DFT results

AM05 predicts that a neutral magnesium vacancy (next to 2 Ca, 9 Mg and 1 Pd) in CaMg$_{11}$Pd (space group P-1) (26-atom cell, from the pure elements) (remark: doubtful: it includes the strain energy of another functional's geometry) has an E$_{form}$ of 0.94 eV.
MACE-MPA-0 (machine-learned potential) gives VCo$_4$Ga$_3$ (space group I4/mmm) a formation energy from the elements of -0.29 eV/atom.
r2SCAN meta-GGA predicts that the TiNi$_2$Si$_2$ (1 0 0) surface (space group P4/nmm) (3.6 Å film) has an E$_{surf}$ of 1.92 J m⁻².
HSE06 hybrid DFT predicts that selenium at the indium position in InBi (space group P4/nmm) (1 in 16) has a D(E) averaged from about 0.4 eV below to about 0.4 eV above E$_F$ of 0.329 states/eV per atom.
r2SCAN meta-GGA gives tantalum at the zirconium position (13-fold site) in Zr$_6$RuBi$_2$ (space group P31m) (1 in 18) a lattice parameter along the a axis of 7.967 Å, a c-axis length of 3.655 Å, a mean distance between the dopant and its 13 nearest neighbours of 3.254 Å and a ΔV/V (per-atom volumes) of -1.024 %.
PET-OMat-S (machine-learned potential) predicts that the Mn$_8$Co (1 0 1) surface (space group I4/mmm) (12.5 Å film) has an E$_{surf}$ of 2.69 J m⁻².
r2SCAN meta-GGA gives Al$_2$O$_3$ (space group Pbcn) a theoretical widest DOS gap near the Fermi level E$_F$ of 6.563 eV and a theoretical energy separation between the highest filled and lowest empty states of 6.563 eV. In experiments on Al2O3 (corundum (alpha), R-3c), the optical gap is 8.8 eV (300 K, optical spectroscopy).
GGA-PBEsol gives a neutral indium antisite on the cobalt site in Co$_4$InSe$_8$ (space group F-43m) (26-atom cell, from the pure elements) an E$_{form}$ of 0.25 eV.
AM05 gives the neutral oxygen self-interstitial in GaTaO$_4$ (space group Pnc2) (24-atom cell, from the pure elements) (remark: doubtful: it includes the strain energy of another functional's geometry) an E$_{form}$ of 1.71 eV.
PBEsol+SOC predicts that the HfCrP (0 0 1) surface (space group Pnma) (11.2 Å film) has a vacuum work function of 3.96 eV.
GGA-PBEsol predicts that mercury at the copper position (site 1 of 2) in Cu$_3$AsS$_4$ (space group I-42m) (1 in 15) has a D(E) averaged from about 0.4 eV below to about 0.4 eV above E$_F$ of 0.278 states/eV per atom.
GGA-PBEsol gives Cu substituting for Ca in Ca2Ga2O5 (space group Ima2) (1 in 8) a net μ$_{spin}$ per cell of 1 Bohr magnetons and a maximum local spin moment of 0.582 Bohr magnetons.
r2SCAN+D3(BJ) predicts that Pb substituting for Ga in In3GaSe4 (space group P3m1) (1 in 4) has a lattice parameter along the a axis of 4.001 Å, a c-axis length of 16.71 Å, a mean distance between the dopant and its 4 nearest neighbours of 2.844 Å and a ΔV/V (per-atom volumes) of 2.464 %.
HSE06 hybrid DFT gives a neutral zinc vacancy (4-fold site) in Sr$_2$Pd$_4$Zn$_3$Al (space group P-4m2) (30-atom cell) a D(E) averaged from about 0.4 eV below to about 0.4 eV above E$_F$ of 0.297 states/eV per atom.
MS-B86bl gives the (11-20) surface of Rb3K2AgSb2 (space group R-3m) (9.1 Å film) a valence band maximum below the vacuum level of 2.53 eV.
DFT-LDA gives niobium at the hafnium position (site 2 of 3) in Hf$_3$S$_4$Te$_2$ (space group P3m1) (1 in 12) (remark: doubtful: it includes the strain energy of another functional's geometry) a substitution energy of 2.17 eV.
HSE06 hybrid DFT gives silicon at the sulfur position (site 7 of 7) in Ag$_4$CdGe$_2$S$_7$ (space group Cc) (1 in 14) a theoretical widest DOS gap near the Fermi level E$_F$ of 1.524 eV and a theoretical energy separation between the highest filled and lowest empty states of 1.524 eV.
r2SCAN meta-GGA predicts that a neutral platinum antisite on the palladium site in PtPdAl (space group Pnma) (24-atom cell, from the pure elements) has an E$_{form}$ of -0.08 eV.
r2SCAN meta-GGA predicts that MgPb$_2$S$_2$Se (space group P3m1) has a lattice parameter along the a axis of 4.081 Å and a c-axis length of 10.22 Å.
HSE06 hybrid DFT gives the TaV$_2$Co$_5$ (1 0 0) surface (space group I4/mmm) (7.2 Å film) a vacuum work function of 4.54 eV.
PBEsol+SOC gives the Gd$_2$Au$_2$Sn (1 0 0) surface (space group P4/mbm) (3.9 Å film) a maximum local spin moment of 6.722 Bohr magnetons and a largest absolute orbital contribution to an atom's magnetic moment of 0.196 Bohr magnetons.
r2SCAN+SOC predicts that the Mo$_5$Ag (1 0 0) surface (space group C2/m) (7.7 Å film) has a vacuum work function of 3.92 eV.
OFR2 gives Zr$_3$PdZn$_2$ (space group P4/mmm) a D(E) averaged from about 0.4 eV below to about 0.4 eV above E$_F$ of 0.786 states/eV per atom.
r2SCAN meta-GGA gives the Hf$_2$Pt$_2$AlSb (1 1 0) surface (space group I-42d) (8.8 Å film) a mean nearest-neighbour distance of 2.603 Å, a geometric slab thickness excluding atomic radii of 7.091 Å and a shortest interatomic distance d$_{min}$ of 2.526 Å.